Computed values

B₂NP [P6̄m2] by rev-vdW-DF2 → ΔHf 0.12 eV per atom
MgCu₃O₄ [Amm2] by r²SCAN → DOS near EF (about ±0.2 eV) 0.607 states/eV per atom, near-EF spin polarization -72.73 %, maximum spin magnetic moment on a single atom 0.610 μ_B
platinum diarsenide (PtAs₂) [Pnnm], on the lattice of NiAs2 by GGA-PBEsol → DOS near EF (about ±0.2 eV) 0.094 states/eV per atom
InGa₂N₃ [I4̄m2], -1% biaxial strain in the (001) plane by HSE06@PBE → calculated VBM–CBM gap 1.81 eV
NaCuH₂O₂ [C2] by DFT-LDA (remark: doubtful) → DOS near EF (about ±0.2 eV) 0.059 states/eV per atom
SnGeHf2O6, sheet, +1% biaxial strain in its plane by GGA-PBEsol (remark: doubtful) → VBM depth below vacuum 5.86 eV
ilmenite (TiFeO₃) by GGA-PBEsol → atomic volume 10.1 A^3/atom; vs measured: volume 10.53 Å³/atom (diffraction)
omega-Ta [P6/mmm] by r²SCAN → DOS near EF (about ±0.2 eV) 0.974 states/eV per atom, mean Fermi speed 4.940 10⁵ m/s
ScAl3C3 [P63/mmc], +1% uniaxial strain along [0001] by CHGNet 0.3.0 (machine-learned potential) → atomic volume 11.8 A^3/atom; vs measured: unstrained ScAl3C3 (P63/mmc): volume 11.68 Å³/atom (diffraction)
Zn₂GaAl₃O₈ [R3̄m] by GGA-PBEsol → static dielectric constant ε0 9.4
CaAgO₂ [Cmme] by PBE+D4 → ΔHf -1.61 eV per atom
MnI2 [C2/m], +1.6% uniaxial strain along [010] by GGA-PBE → total magnetic moment per atom 0.00 Bohr magnetons per atom
Sc₂InN₃ [C2/m] by PET-OMat-S (machine-learned potential) → atomic volume 12.0 A^3/atom
beta-nickel hydride by AM05 → Hill-averaged Poisson ratio 0.336, polycrystalline longitudinal elastic wave velocity vl 6.439 km s⁻¹, isotropic aggregate VS 3.199 km s⁻¹, θD from elastic constants 583.4 K; vs measured: Debye temperature 366 K
TiMoN2 [P-6m2], -1.5% biaxial strain in the (0001) plane, other dimensions held by PET-MAD-S 1.6 (machine-learned potential) → strain energy 8.664 meV atom⁻¹, half-trace of the in-plane stress tensor (compression negative) -9.705 GPa
Cd₂SbCl [R3m] by PBE+D3(BJ) (remark: without LO-TO splitting) → highest optical phonon frequency at Γ 180 cm^-1
SnZnS₂ [R3̄m], +3% uniaxial strain along [0001] by HSE → calculated direct gap Eg,dir 1.885 eV
Ta₂Co [I4/mcm] by rSCAN → DOS near EF (about ±0.2 eV) 0.845 states/eV per atom
RuSi [P213], on the lattice of FeSi by GGA-PBE → average nearest-neighbor distance 2.313 angstrom, avg. NN distance at the Ru site (13 neighbors) 2.554 angstrom
LiBiTeO₆ [Imma], +1% biaxial strain in the (001) plane by r²SCAN → atomic volume 15.6 A^3/atom
SnHfSiO₆ [P2], -1% biaxial strain in the (001) plane by GGA-PBE → calculated direct gap Eg,dir 3.426 eV
α-silicon nitride [P31c] by DFT-LDA → hole effective mass (harmonic mean over directions) 1.393 mₑ
Sn3S4Se2, sheet by HSE06@PBE (remark: doubtful) → VBM depth below vacuum 6.60 eV
CsCl-type IrGa [Pm-3m], on the lattice of IrAl by PW91 (remark: doubtful: differences from other cells or methods may come from unequal k-meshes, smearings or other settings) → isotropic shear modulus μ (Hill approximation) 87.75 GPa, E_VRH 239.6 GPa, elastic stiffness constant C11 380.2 GPa, elastic stiffness constant C12 254.6 GPa, elastic stiffness constant C44 109.8 GPa, Hill-averaged Poisson ratio 0.365